scheelite-type BaMoO4 in I41/a by vdW-DF -> V/N 18.0 A^3/atom; vs experiment: volume 16.67 Å³/atom (298 K, diffraction)
Ta5W in P-3m1 by vdW-DF3-opt2 -> V/N 17.5 A^3/atom